Relaxed structures from a DFT study of Mg on La's site in La2O3 (P-3m1)

They can include metastable forms and reference structures, such as a clean host or a free molecule. Learned potentials proposed many of the starting structures, and made any amorphous part.

A periodic cell (La23MgO36, charge -1), relaxed in r2SCAN with forces of up to 0.17 eV/Å left:
60
Lattice="7.8705 0 -6.1266 -3.9353 6.8161 -6.1266 3.9353 6.8161 6.1266" pbc="T T T"
O 1.918 5.738 -8.31
O 5.933 5.743 -8.327
O 3.938 9.096 -8.045
La 3.946 4.549 -7.633
La 5.904 7.946 -7.594
La 1.961 7.962 -7.594
O 5.696 3.56 -6.276
O 3.913 6.739 -6.117
O 7.873 6.713 -6.08
O -0.096 6.867 -6.08
O 5.992 10.252 -6.119
La 3.932 9.088 -4.659
La 4.03 2.256 -4.604
La 5.937 5.593 -4.602
La 1.958 5.672 -4.605
La -2.011 5.775 -4.607
La -0.094 9.104 -4.61
La 7.88 9.097 -4.607
La 5.975 12.569 -4.611
O 6.128 1.266 -3.973
Mg 7.873 2.276 -3.958
O 7.871 4.294 -3.974
O -0.036 4.543 -3.968
O 5.892 7.929 -4.014
O 1.952 7.971 -4.013
O -2.188 8.083 -3.971
O 3.959 11.365 -4.021
O 3.926 4.529 -3.946
O 7.89 11.361 -3.931
O 3.969 2.22 -2.207
O -0.001 2.267 -2.158
O 1.933 5.703 -2.202
O 5.971 5.693 -2.173
O 9.777 5.684 -2.202
O -0.021 9.023 -2.183
O 3.933 9.091 -2.237
O 7.86 9.052 -2.198
O 2.004 12.514 -2.206
La 3.933 11.353 -1.551
La 1.964 1.163 -1.488
La -0.02 4.522 -1.488
La 3.923 4.537 -1.508
La 7.884 4.554 -1.464
La 1.981 7.954 -1.539
La 5.891 7.964 -1.545
La 9.851 7.959 -1.488
La -0.002 11.367 -1.509
O 2.2 3.505 -0.155
O 5.853 10.246 -0.062
O -0.015 13.359 -0.123
O 5.84 3.46 0.015
O 3.957 6.846 -0.047
O 7.966 6.88 0.048
O 1.96 10.176 -0.048
La 1.908 5.614 1.52
La 5.896 5.69 1.523
La 3.93 9.091 1.501
O 3.923 4.561 2.178
O 1.978 7.926 2.165
O 5.918 7.982 2.151

A periodic cell (La23MgO36, charge +1), relaxed in r2SCAN with forces of up to 0.18 eV/Å left:
60
Lattice="7.8705 0 -6.1266 -3.9353 6.8161 -6.1266 3.9353 6.8161 6.1266" pbc="T T T"
O 1.88 5.846 -8.435
O 3.792 8.968 -8.376
O 5.891 5.704 -8.302
La 3.873 4.588 -7.679
La 5.823 7.914 -7.601
La 1.948 7.945 -7.35
O 5.55 3.557 -6.197
O 3.884 6.813 -6.136
O 7.826 6.759 -6.066
O -0.011 6.851 -6.079
O 1.968 10.198 -6.133
O 5.753 10.258 -6.07
O 2.016 3.494 -6.05
O 7.044 0.948 -5.268
La 3.847 2.383 -4.731
La 5.8 12.409 -4.677
La 5.925 5.583 -4.627
La -1.972 5.719 -4.566
La 7.829 9.055 -4.61
La 1.946 5.666 -4.504
La -0.054 9.105 -4.537
La 3.912 9.093 -4.53
Mg 8.157 2.308 -4.199
O 7.937 4.283 -4.101
O 5.858 7.907 -3.959
O 7.826 11.369 -4.027
O -0.04 4.556 -3.892
O 3.912 4.588 -3.872
O -2.036 8.026 -3.944
O 1.941 7.963 -3.894
O 3.855 11.366 -3.895
O 4.119 2.171 -2.36
O 6.005 5.655 -2.183
O 7.806 9.083 -2.203
O -0.034 2.29 -2.123
O 1.928 5.679 -2.081
O 9.775 5.68 -2.131
O -0.058 9.084 -2.056
O 3.941 9.11 -2.097
O 1.906 12.574 -2.081
La 7.851 4.417 -1.564
La 2.031 1.261 -1.512
La 3.969 4.511 -1.484
La 5.879 7.91 -1.528
La 9.792 8.012 -1.468
La -0.02 11.342 -1.491
La 3.885 11.42 -1.479
La -0.031 4.532 -1.421
La 1.955 7.948 -1.448
O 2.259 3.356 -0.135
O 3.986 6.775 0.005
O 11.777 6.818 -0.01
O 1.982 10.262 -0.006
O 7.916 6.915 0.176
La 1.948 5.655 1.535
La 3.886 9.12 1.537
La 5.867 5.753 1.557
O 1.939 7.941 2.141
O 5.863 8.03 2.18
O 3.929 4.557 2.252

A periodic cell (La23MgO36, charge +3), relaxed in r2SCAN with forces of up to 0.27 eV/Å left:
60
Lattice="7.8705 0 -6.1266 -3.9353 6.8161 -6.1266 3.9353 6.8161 6.1266" pbc="T T T"
O 3.904 9.397 -8.655
O 5.919 5.75 -8.364
O 1.954 5.733 -8.262
La 3.945 4.553 -7.659
La 5.799 7.999 -7.732
La 1.914 8.016 -7.646
O 2.008 3.419 -6.154
O 5.787 3.6 -6.212
O 4.002 6.989 -6.212
O 2.045 10.213 -6.188
O 5.77 10.194 -6.212
O 7.789 0.171 -6.051
O 0.055 6.939 -6.148
O 7.907 6.477 -5.9
Mg 7.818 1.687 -4.586
La 3.996 2.307 -4.625
La -1.979 5.683 -4.639
La 1.95 5.724 -4.623
La 5.897 5.682 -4.648
La -0.063 9.084 -4.602
La 3.942 9.098 -4.587
La 7.908 9.056 -4.612
La 5.892 12.544 -4.556
O 5.997 1.163 -3.965
O 0.001 4.572 -4.036
O 3.928 4.606 -3.979
O -2.131 7.987 -4.047
O 5.924 7.954 -3.971
O 7.856 11.353 -4.005
O 1.95 7.996 -3.935
O 3.921 11.39 -3.914
O 7.839 3.546 -3.642
O 0.01 2.31 -2.197
O 3.951 2.306 -2.217
O 1.958 5.723 -2.211
O 6 5.701 -2.241
O 9.795 5.678 -2.211
O 7.895 9.098 -2.2
O -0.061 9.004 -2.101
O 3.949 9.085 -2.113
O 1.934 12.547 -2.06
La 1.963 1.213 -1.485
La -0.007 4.556 -1.517
La 3.958 4.582 -1.538
La 1.987 7.972 -1.514
La 5.952 7.981 -1.525
La 9.879 7.973 -1.519
La -0.029 11.328 -1.477
La 3.93 11.376 -1.484
La 7.87 4.675 -1.277
O 2.163 3.575 -0.086
O 7.892 6.828 0.006
O 1.921 10.208 -0.026
O 3.92 6.709 0.09
La 2.062 5.645 1.491
La 3.966 9.097 1.502
La 5.875 5.718 1.611
O 2.001 7.941 2.146
O 5.934 7.983 2.178
O 3.978 4.493 2.277

A periodic cell (La23MgO36, atomic moments summing to 0.9 μB), relaxed in r2SCAN:
60
Lattice="7.8705 0 -6.1266 -3.9353 6.8161 -6.1266 3.9353 6.8161 6.1266" pbc="T T T"
O 1.891 5.836 -8.373
O 5.918 5.753 -8.352
O 3.811 9.009 -8.24
La 3.903 4.58 -7.658
La 5.825 7.946 -7.608
La 1.957 7.948 -7.336
O 5.64 3.702 -6.277
O 2.029 3.471 -6.1
O 7.868 6.737 -6.063
O 3.917 6.795 -6.113
O -0.064 6.873 -6.081
O 5.816 10.254 -6.107
O 6.395 1.215 -4.846
La 3.999 2.309 -4.705
La 5.942 5.602 -4.635
La -1.989 5.744 -4.594
La -0.105 9.101 -4.56
La 7.884 9.057 -4.586
La 5.866 12.467 -4.636
La 1.972 5.64 -4.533
La 3.939 9.097 -4.548
Mg 7.94 2.27 -4.111
O 7.92 4.283 -4.053
O 5.899 7.942 -3.967
O 1.943 7.961 -3.961
O -2.153 8.059 -3.98
O 7.847 11.353 -3.983
O -0.032 4.546 -3.929
O 3.926 4.53 -3.911
O 3.895 11.356 -3.905
O 4.136 2.161 -2.34
O 5.981 5.668 -2.215
O 9.782 5.697 -2.155
O 7.879 9.058 -2.164
O -0.007 2.277 -2.116
O 1.943 5.686 -2.133
O -0.052 9.051 -2.106
O 3.938 9.098 -2.131
O 1.945 12.548 -2.126
La 2.045 1.236 -1.516
La -0.045 4.546 -1.451
La 3.977 4.511 -1.502
La 7.857 4.491 -1.519
La 1.966 7.946 -1.484
La 5.916 7.914 -1.511
La -0.018 11.34 -1.497
La 3.9 11.393 -1.491
La 9.862 7.981 -1.394
O 2.303 3.372 -0.18
O -0.041 13.435 -0.079
O 5.869 3.426 0.009
O 3.995 6.801 -0.005
O 1.975 10.231 -0.031
O 7.783 6.796 0.067
La 1.934 5.644 1.538
La 5.883 5.726 1.538
La 3.93 9.098 1.53
O 1.986 7.935 2.146
O 3.914 4.544 2.239
O 5.93 8.033 2.172

A periodic cell (La23MgO36, charge +2, atomic moments summing to 0.9 μB), relaxed in r2SCAN with forces of up to 0.28 eV/Å left:
60
Lattice="7.8705 0 -6.1266 -3.9353 6.8161 -6.1266 3.9353 6.8161 6.1266" pbc="T T T"
O 1.895 5.839 -8.426
O 3.797 8.964 -8.363
O 5.894 5.687 -8.299
La 3.86 4.603 -7.691
La 5.83 7.905 -7.606
La 1.952 7.944 -7.335
O 5.582 3.532 -6.208
O 7.819 0.022 -6.11
O 2.026 3.482 -6.057
O 7.828 6.747 -6.069
O -0.004 6.839 -6.074
O 3.891 6.788 -6.139
O 1.968 10.207 -6.132
O 5.762 10.277 -6.064
O 7.035 0.978 -5.268
La 3.818 2.347 -4.707
La 5.789 12.418 -4.679
La 5.933 5.638 -4.612
La -1.959 5.719 -4.567
La 7.835 9.066 -4.615
La 1.953 5.67 -4.519
La -0.047 9.099 -4.533
La 3.912 9.11 -4.525
Mg 8.16 2.3 -4.177
O 7.909 4.266 -4.12
O 5.863 7.926 -3.955
O -2.035 8.025 -3.95
O 7.824 11.383 -4.007
O -0.028 4.55 -3.897
O 3.934 4.575 -3.894
O 1.949 7.964 -3.901
O 3.855 11.379 -3.888
O 4.117 2.165 -2.356
O 6.001 5.667 -2.183
O 7.818 9.102 -2.201
O -0.04 2.284 -2.118
O 1.946 5.679 -2.102
O 9.765 5.667 -2.145
O -0.054 9.076 -2.055
O 3.938 9.119 -2.091
O 1.895 12.576 -2.067
La 7.842 4.413 -1.564
La 2.024 1.252 -1.505
La 3.977 4.513 -1.496
La 1.96 7.946 -1.452
La 5.875 7.926 -1.518
La 9.782 7.979 -1.503
La -0.031 11.335 -1.492
La 3.879 11.425 -1.476
La -0.002 4.541 -1.442
O 2.252 3.38 -0.142
O 3.982 6.768 0.001
O 1.97 10.267 0.01
O 7.918 6.932 0.174
La 1.947 5.643 1.52
La 3.875 9.114 1.537
La 5.852 5.743 1.559
O 1.931 7.929 2.133
O 5.852 8.022 2.192
O 3.923 4.548 2.254

A periodic cell (La47MgO72, charge -1), relaxed in r2SCAN:
120
Lattice="-11.8058 -6.8161 0 0 -13.6322 0 -7.8705 0 12.2532" pbc="T T T"
O -11.807 -13.72 0.048
O -3.846 -13.583 0.05
O -7.948 -6.759 0.055
La -9.866 -14.852 1.516
La -5.891 -14.765 1.506
La -11.803 -11.365 1.509
La -7.867 -11.361 1.498
La -3.837 -11.353 1.515
La -1.928 -8.034 1.514
La -9.89 -7.87 1.517
La -5.904 -7.948 1.507
La -7.957 -4.534 1.516
La -3.932 -4.545 1.501
La -1.907 -1.06 1.513
O -7.894 -9.069 2.148
Mg -11.8 -18.173 2.176
O -11.798 -16.15 2.157
O -7.854 -15.898 2.2
O -9.837 -12.53 2.152
O -5.869 -12.482 2.151
O -1.746 -12.367 2.16
O -11.8 -9.098 2.203
O -3.94 -9.083 2.198
O -5.925 -5.667 2.155
O -1.961 -5.71 2.154
O -10.051 -5.554 2.163
O -3.905 -2.255 2.151
O -5.886 -14.759 3.948
O -7.866 -11.359 3.931
O -5.912 -7.947 3.947
O -3.932 -4.543 3.935
O -13.741 -14.786 3.95
O -9.856 -14.785 3.952
O -11.801 -11.373 3.952
O -3.904 -11.372 3.952
O -13.769 -7.917 3.951
O -9.837 -7.919 3.954
O -7.895 -4.56 3.955
O -11.802 -18.172 4.2
La -7.857 -15.903 4.627
La -13.774 -12.503 4.596
La -9.829 -12.502 4.595
La -5.894 -12.486 4.596
La -11.806 -9.093 4.627
La -7.877 -9.088 4.595
La -3.936 -9.081 4.625
La -5.904 -5.673 4.598
La -3.921 -2.27 4.595
La -13.774 -19.313 4.663
La -11.799 -15.896 4.663
La -9.832 -5.682 4.665
O -15.744 -20.445 6.134
O -11.795 -13.626 6.131
O -7.867 -13.627 6.102
O -13.775 -10.217 6.092
O -9.83 -10.223 6.1
O -5.9 -10.226 6.102
O -7.861 -6.827 6.132
O -3.923 -6.816 6.091
O -5.901 -3.414 6.093
O -13.824 -17.005 6.156
O -11.806 -6.874 6.155
O -9.778 -3.377 6.156
La -15.743 -18.169 7.65
La -13.772 -14.77 7.646
La -15.738 -11.358 7.618
La -11.794 -11.38 7.641
La -7.866 -11.359 7.644
La -13.766 -7.953 7.648
La -9.835 -7.962 7.649
La -5.923 -7.949 7.644
La -11.801 -4.542 7.623
La -7.864 -4.538 7.646
La -5.883 -1.116 7.644
La -9.824 -14.764 7.651
O -15.75 -15.888 8.292
O -11.8 -15.915 8.276
O -13.782 -12.49 8.28
O -9.815 -12.485 8.308
O -5.916 -12.481 8.309
O -15.736 -9.1 8.283
O -11.808 -9.106 8.291
O -7.869 -9.11 8.31
O -13.757 -5.673 8.274
O -9.844 -5.674 8.271
O -5.886 -5.673 8.28
O -7.846 -2.267 8.29
O -15.729 -18.198 10.058
O -9.855 -14.761 10.061
O -17.736 -14.747 10.064
O -13.722 -14.745 10.089
O -15.736 -11.358 10.075
O -11.805 -11.396 10.06
O -7.866 -11.361 10.125
O -17.671 -7.935 10.064
O -13.813 -7.923 10.09
O -9.817 -7.934 10.058
O -7.869 -4.597 10.08
O -11.799 -4.543 10.071
La -11.784 -15.909 10.744
La -17.693 -12.504 10.746
La -13.765 -12.479 10.744
La -15.753 -9.091 10.745
La -11.799 -9.097 10.75
La -13.773 -5.661 10.742
La -9.843 -5.694 10.744
La -7.859 -2.267 10.747
La -17.716 -19.295 10.8
La -15.747 -15.901 10.75
La -9.816 -12.487 10.799
La -7.872 -9.109 10.8
O -17.474 -16.917 12.134
O -10.056 -10.089 12.131
O -7.869 -0.265 12.144
O -15.718 -13.626 12.243
O -17.712 -10.25 12.232
O -13.784 -10.213 12.24
O -11.822 -6.808 12.243
O -13.75 -3.398 12.244
O -9.818 -3.427 12.241

A periodic cell (La47MgO72, charge +1), relaxed in r2SCAN:
120
Lattice="-11.8058 -6.8161 0 0 -13.6322 0 -7.8705 0 12.2532" pbc="T T T"
O -7.875 -6.788 0.011
O -1.937 -3.358 0.04
O -0.016 -0.025 0.004
O -3.838 -13.557 0.136
O -5.844 -10.254 0.07
O -0.791 -12.676 0.845
La -4.011 -11.282 1.395
La -1.984 -1.234 1.442
La -9.837 -14.817 1.494
La -5.889 -14.747 1.495
La -11.792 -11.379 1.51
La -7.889 -11.367 1.502
La -1.92 -8.059 1.475
La -9.814 -7.914 1.535
La -5.898 -7.946 1.505
La -3.92 -4.582 1.5
La -7.865 -4.522 1.5
Mg -11.495 -18.109 1.904
O -11.744 -16.132 2.042
O -1.951 -5.731 2.134
O -9.875 -5.593 2.111
O -3.931 -2.298 2.146
O -7.843 -15.886 2.174
O -9.84 -12.523 2.166
O -5.913 -12.473 2.152
O -11.792 -9.085 2.154
O -7.879 -9.081 2.154
O -3.951 -9.066 2.194
O -5.893 -5.68 2.165
O -3.752 -11.459 3.792
O -13.782 -7.794 3.819
O -11.932 -18.291 3.855
O -13.709 -14.816 3.904
O -9.867 -14.8 3.939
O -5.888 -14.75 3.929
O -9.824 -7.934 3.926
O -3.912 -4.546 3.945
O -11.812 -11.351 3.956
O -7.863 -11.371 3.953
O -5.902 -7.961 3.957
O -7.873 -4.545 3.959
La -11.8 -15.994 4.569
La -7.855 -15.897 4.604
La -13.77 -12.536 4.577
La -9.839 -12.51 4.601
La -5.843 -12.476 4.571
La -11.823 -9.057 4.584
La -7.862 -9.1 4.607
La -3.908 -9.117 4.584
La -9.859 -5.673 4.592
La -5.891 -5.685 4.598
La -3.92 -2.254 4.584
La -13.75 -19.318 4.894
O -5.796 -10.278 6.046
O -13.749 -17.045 6.098
O -11.801 -13.638 6.137
O -7.859 -13.649 6.132
O -3.946 -13.621 6.116
O -9.837 -10.202 6.1
O -13.799 -10.102 6.082
O -11.791 -6.832 6.085
O -7.872 -6.818 6.119
O -3.895 -6.85 6.062
O -9.908 -3.472 6.074
O -5.891 -3.382 6.098
La -13.75 -14.746 7.608
La -9.851 -14.733 7.643
La -11.795 -11.354 7.605
La -7.871 -11.371 7.632
La -15.76 -11.318 7.604
La -9.806 -7.972 7.614
La -5.877 -7.945 7.614
La -7.866 -4.575 7.602
La -5.936 -1.099 7.644
La -15.744 -18.156 7.664
La -13.794 -7.982 7.678
La -11.756 -4.536 7.671
O -13.803 -12.462 8.236
O -13.743 -5.683 8.24
O -15.714 -15.885 8.281
O -11.789 -15.905 8.304
O -9.833 -12.475 8.269
O -5.898 -12.47 8.321
O -15.799 -9.06 8.32
O -11.803 -9.077 8.265
O -7.824 -9.111 8.261
O -9.821 -5.699 8.295
O -5.885 -5.671 8.256
O -7.891 -2.298 8.277
O -17.708 -14.751 10.045
O -11.835 -11.375 10.031
O -15.695 -18.178 10.053
O -13.717 -14.719 10.077
O -9.837 -14.737 10.115
O -15.747 -11.324 10.071
O -7.871 -11.347 10.101
O -9.785 -7.967 10.051
O -13.826 -7.946 10.091
O -7.871 -4.571 10.069
O -11.769 -4.544 10.092
O -17.782 -7.9 10.156
La -15.719 -15.885 10.739
La -11.806 -15.908 10.728
La -17.692 -12.505 10.727
La -13.803 -12.465 10.688
La -11.794 -9.072 10.708
La -13.751 -5.676 10.741
La -9.822 -5.741 10.743
La -7.897 -2.338 10.697
La -17.669 -19.209 10.778
La -9.856 -12.421 10.784
La -7.824 -9.099 10.765
La -15.806 -9.05 10.754
O -17.504 -16.972 12.115
O -15.73 -13.617 12.22
O -17.72 -10.235 12.233
O -10.158 -10.121 12.185
O -11.81 -6.814 12.207
O -13.746 -3.405 12.217
O -19.657 -13.682 12.251

A periodic cell (La47MgO72, atomic moments summing to 0.9 μB), relaxed in r2SCAN:
120
Lattice="-11.8058 -6.8161 0 0 -13.6322 0 -7.8705 0 12.2532" pbc="T T T"
O -11.812 -13.696 0.026
O -3.979 -13.646 0.032
O -5.846 -10.233 0.039
O -7.924 -6.771 0.031
O -1.946 -3.375 0.019
O -1.493 -12.421 1.37
La -3.872 -11.331 1.432
La -9.862 -14.842 1.506
La -5.898 -14.75 1.499
La -11.796 -11.373 1.512
La -7.86 -11.367 1.498
La -5.891 -7.959 1.507
La -1.921 -8.031 1.49
La -9.849 -7.897 1.53
La -3.938 -4.56 1.505
La -7.931 -4.526 1.508
La -1.961 -1.174 1.48
Mg -11.723 -18.166 2.017
O -11.779 -16.144 2.105
O -7.883 -9.076 2.15
O -10 -5.572 2.12
O -7.862 -15.895 2.196
O -9.833 -12.524 2.151
O -5.857 -12.457 2.15
O -11.801 -9.091 2.186
O -3.936 -9.099 2.196
O -5.92 -5.676 2.157
O -1.964 -5.702 2.154
O -3.937 -2.282 2.169
O -3.762 -11.444 3.833
O -13.731 -14.792 3.942
O -9.87 -14.788 3.943
O -5.9 -14.744 3.95
O -7.853 -11.368 3.934
O -9.828 -7.925 3.941
O -13.784 -7.832 3.883
O -3.933 -4.544 3.948
O -11.904 -18.243 4.019
O -11.805 -11.359 3.955
O -5.899 -7.96 3.95
O -7.899 -4.556 3.954
La -11.801 -15.95 4.612
La -7.867 -15.897 4.617
La -13.774 -12.51 4.594
La -9.83 -12.504 4.596
La -5.848 -12.472 4.572
La -11.82 -9.074 4.611
La -7.867 -9.097 4.6
La -3.915 -9.114 4.597
La -9.866 -5.668 4.616
La -5.907 -5.682 4.594
La -3.932 -2.259 4.595
La -13.757 -19.331 4.866
O -5.827 -10.268 6.047
O -9.867 -17.058 6.1
O -13.792 -17.031 6.133
O -11.788 -13.62 6.143
O -7.87 -13.63 6.129
O -3.949 -13.613 6.133
O -9.83 -10.217 6.094
O -13.8 -10.141 6.077
O -11.802 -6.852 6.114
O -7.862 -6.819 6.129
O -3.918 -6.823 6.087
O -5.91 -3.394 6.095
La -13.775 -14.748 7.618
La -11.78 -11.37 7.644
La -15.751 -11.337 7.621
La -9.823 -7.952 7.618
La -5.903 -7.934 7.631
La -7.866 -4.55 7.616
La -15.753 -18.154 7.665
La -9.847 -14.726 7.657
La -7.879 -11.367 7.652
La -13.79 -7.975 7.679
La -11.779 -4.517 7.668
La -5.924 -1.098 7.65
O -13.752 -5.678 8.244
O -15.748 -15.884 8.277
O -11.799 -15.89 8.293
O -13.786 -12.46 8.257
O -9.82 -12.473 8.306
O -5.913 -12.467 8.328
O -15.783 -9.075 8.307
O -11.81 -9.089 8.27
O -7.85 -9.108 8.276
O -9.833 -5.665 8.275
O -5.892 -5.662 8.275
O -7.881 -2.279 8.288
O -13.748 -14.73 10.045
O -9.806 -7.912 10.015
O -15.709 -18.185 10.052
O -17.732 -14.733 10.057
O -9.846 -14.726 10.107
O -11.799 -11.385 10.081
O -15.744 -11.335 10.084
O -7.88 -11.347 10.142
O -17.743 -7.909 10.117
O -13.839 -7.922 10.092
O -7.873 -4.564 10.08
O -11.795 -4.531 10.087
La -15.742 -15.886 10.737
La -11.817 -15.873 10.742
La -17.693 -12.495 10.743
La -13.771 -12.48 10.726
La -11.798 -9.066 10.722
La -13.766 -5.659 10.748
La -9.842 -5.699 10.741
La -7.892 -2.306 10.719
La -17.69 -19.229 10.799
La -15.794 -9.066 10.757
La -7.879 -9.083 10.776
La -9.821 -12.447 10.868
O -17.472 -16.943 12.117
O -10.088 -9.961 12.115
O -13.762 -17.019 12.226
O -15.719 -13.621 12.237
O -17.724 -10.225 12.234
O -11.82 -6.8 12.225
O -7.887 -0.171 12.182

A periodic cell (La47MgO72, charge +2, atomic moments summing to 0.9 μB), relaxed in r2SCAN with forces of up to 0.15 eV/Å left:
120
Lattice="-11.8058 -6.8161 0 0 -13.6322 0 -7.8705 0 12.2532" pbc="T T T"
O -11.792 -13.687 0.004
O -0.052 -13.589 0.039
O -7.867 -6.802 0.016
O -3.84 -13.552 0.144
O -5.836 -10.282 0.082
O -1.934 -3.349 0.056
O -0.816 -12.618 0.866
La -4.046 -11.331 1.426
La -2 -1.233 1.449
La -9.841 -14.821 1.497
La -5.901 -14.762 1.506
La -11.789 -11.364 1.518
La -7.899 -11.378 1.519
La -5.889 -7.955 1.507
La -1.918 -8.002 1.506
La -9.798 -7.913 1.548
La -3.92 -4.573 1.508
La -7.853 -4.534 1.507
Mg -11.468 -18.097 1.923
O -11.772 -16.134 2.026
O -11.79 -9.067 2.143
O -1.947 -5.715 2.15
O -9.866 -5.596 2.113
O -7.851 -15.898 2.178
O -9.849 -12.531 2.177
O -5.923 -12.484 2.171
O -7.871 -9.089 2.159
O -3.927 -9.092 2.168
O -5.882 -5.689 2.167
O -3.935 -2.298 2.153
O -3.766 -11.472 3.797
O -13.788 -7.794 3.813
O -11.924 -18.295 3.863
O -13.714 -14.807 3.91
O -9.876 -14.817 3.944
O -5.892 -14.76 3.937
O -9.816 -7.938 3.929
O -7.874 -11.376 3.974
O -11.811 -11.341 3.966
O -5.886 -7.975 3.951
O -7.865 -4.556 3.966
O -3.907 -4.544 3.957
La -11.811 -16.005 4.581
La -7.851 -15.908 4.61
La -13.768 -12.535 4.596
La -9.849 -12.526 4.606
La -5.857 -12.489 4.594
La -7.856 -9.1 4.613
La -3.904 -9.131 4.585
La -11.822 -9.045 4.585
La -9.85 -5.679 4.601
La -5.881 -5.693 4.601
La -3.924 -2.251 4.595
La -13.749 -19.324 4.893
O -5.786 -10.287 6.047
O -13.748 -17.056 6.092
O -15.7 -13.675 6.07
O -7.858 -13.663 6.141
O -11.808 -13.642 6.142
O -9.853 -10.189 6.129
O -13.787 -10.085 6.106
O -15.74 -6.816 6.127
O -11.801 -6.848 6.096
O -7.87 -6.83 6.128
O -9.914 -3.487 6.084
O -5.882 -3.383 6.114
La -9.852 -14.758 7.637
La -13.748 -14.746 7.62
La -11.802 -11.356 7.608
La -7.869 -11.383 7.638
La -15.763 -11.313 7.62
La -9.793 -7.99 7.627
La -5.867 -7.953 7.617
La -7.863 -4.585 7.609
La -15.743 -18.166 7.673
La -13.795 -7.986 7.678
La -11.755 -4.55 7.686
La -5.942 -1.111 7.658
O -13.803 -12.459 8.248
O -15.706 -15.895 8.288
O -11.792 -15.918 8.313
O -9.844 -12.492 8.269
O -5.896 -12.477 8.329
O -11.803 -9.078 8.312
O -7.811 -9.125 8.27
O -13.745 -5.695 8.266
O -9.818 -5.718 8.308
O -5.881 -5.676 8.264
O -7.892 -2.31 8.29
O -15.797 -9.053 8.351
O -17.695 -14.754 10.046
O -11.83 -11.367 10.047
O -15.693 -18.186 10.066
O -9.832 -14.753 10.117
O -13.713 -14.721 10.09
O -7.881 -11.367 10.101
O -15.75 -11.324 10.082
O -13.793 -7.976 10.126
O -9.79 -7.996 10.076
O -11.765 -4.555 10.111
O -7.869 -4.581 10.077
O -17.793 -7.902 10.186
La -15.713 -15.891 10.742
La -11.809 -15.921 10.734
La -17.689 -12.512 10.739
La -13.809 -12.468 10.698
La -9.87 -12.46 10.744
La -11.81 -9.07 10.711
La -9.817 -5.752 10.748
La -7.896 -2.358 10.706
La -17.667 -19.211 10.783
La -15.817 -9.058 10.774
La -7.793 -9.108 10.762
La -13.75 -5.677 10.756
O -17.522 -16.967 12.113
O -15.737 -13.625 12.234
O -17.712 -10.242 12.245
O -10.078 -10.156 12.153
O -11.787 -6.837 12.221
O -13.744 -3.41 12.226

A periodic cell (La23MgO36, charge +2, atomic moments summing to 0.9 μB), relaxed in r2SCAN with forces of up to 0.62 eV/Å left:
60
Lattice="7.8705 0 -6.1266 -3.9353 6.8161 -6.1266 3.9353 6.8161 6.1266" pbc="T T T"
O 3.904 9.415 -8.677
O 1.965 5.726 -8.256
O 5.914 5.736 -8.349
La 3.936 4.549 -7.653
La 5.802 7.988 -7.729
La 1.902 8.009 -7.636
O 5.812 3.584 -6.199
O 0.052 6.943 -6.155
O 4.004 7.002 -6.208
O 5.765 10.199 -6.212
O 7.784 0.157 -6.065
O 7.897 6.494 -5.904
La 5.884 5.721 -4.652
Mg 7.821 1.645 -4.604
La 3.98 2.305 -4.619
La -1.985 5.679 -4.643
La 1.953 5.724 -4.622
La -0.067 9.071 -4.592
La 3.936 9.105 -4.585
La 7.911 9.065 -4.615
La 5.887 12.541 -4.551
O 5.998 1.163 -3.96
O -0.001 4.579 -4.036
O 3.934 4.606 -3.993
O -2.134 7.981 -4.037
O 5.924 7.976 -3.963
O 7.852 11.357 -3.999
O 1.947 8 -3.934
O 3.917 11.395 -3.908
O 7.848 3.523 -3.68
O 6.006 5.697 -2.26
O 0.013 2.317 -2.196
O 3.946 2.309 -2.211
O 1.968 5.722 -2.207
O 9.785 5.671 -2.218
O 7.913 9.103 -2.2
O -0.06 8.997 -2.088
O 3.95 9.084 -2.11
O 1.927 12.543 -2.064
La 1.962 1.202 -1.478
La 0.009 4.571 -1.523
La 3.964 4.59 -1.544
La 1.995 7.967 -1.513
La 5.96 7.99 -1.522
La 9.891 7.962 -1.521
La -0.03 11.324 -1.47
La 3.928 11.374 -1.474
La 7.866 4.687 -1.261
O 5.985 3.401 -0.073
O 2.144 3.566 -0.066
O 7.889 6.826 0.004
O 1.928 10.215 -0.025
O 5.946 10.221 -0.034
O 3.923 6.703 0.084
La 2.063 5.671 1.486
La 3.97 9.107 1.491
La 5.869 5.714 1.611
O 2.008 7.949 2.141
O 5.928 7.976 2.185
O 3.971 4.486 2.276

A periodic cell (La23MgO36, charge +1), relaxed in HSE06 with forces of up to 0.26 eV/Å left:
60
Lattice="7.8705 0 -6.1266 -3.9353 6.8161 -6.1266 3.9353 6.8161 6.1266" pbc="T T T"
O 1.884 5.835 -8.43
O 3.804 8.966 -8.361
O 5.895 5.705 -8.309
La 3.88 4.582 -7.679
La 5.826 7.911 -7.612
La 1.951 7.94 -7.362
O 5.522 3.577 -6.196
O 7.826 6.748 -6.061
O 3.879 6.822 -6.148
O -0.006 6.856 -6.083
O 1.974 10.188 -6.149
O 5.745 10.262 -6.072
O 2.011 3.504 -6.049
O 7.043 0.925 -5.271
La 3.816 2.397 -4.733
La 5.806 12.399 -4.665
La 5.922 5.581 -4.62
La -1.977 5.714 -4.559
La 7.831 9.047 -4.587
La 1.946 5.673 -4.503
La -0.051 9.108 -4.539
La 3.909 9.098 -4.531
Mg 8.154 2.297 -4.192
O 7.948 4.29 -4.092
O 5.854 7.907 -3.961
O 7.831 11.353 -4.017
O -0.041 4.563 -3.894
O 3.905 4.595 -3.874
O -2.023 8.019 -3.942
O 1.941 7.965 -3.901
O 3.852 11.365 -3.897
O 4.117 2.165 -2.371
O 6.01 5.655 -2.186
O 7.803 9.069 -2.193
O -0.035 2.299 -2.107
O 1.926 5.69 -2.089
O 9.781 5.677 -2.126
O -0.056 9.086 -2.063
O 3.939 9.106 -2.108
O 1.91 12.577 -2.085
La 7.855 4.411 -1.576
La 2.04 1.266 -1.529
La 3.966 4.509 -1.491
La 5.868 7.906 -1.545
La 1.958 7.956 -1.469
La 9.788 8.009 -1.453
La -0.015 11.334 -1.503
La 3.885 11.417 -1.49
La -0.026 4.547 -1.443
O 2.298 3.352 -0.153
O 3.99 6.769 0.003
O 11.753 6.804 0.013
O 1.986 10.263 -0.006
O 7.929 6.939 0.201
La 1.952 5.66 1.556
La 5.869 5.76 1.564
La 3.874 9.124 1.558
O 1.941 7.943 2.156
O 5.843 8.035 2.184
O 3.932 4.558 2.25
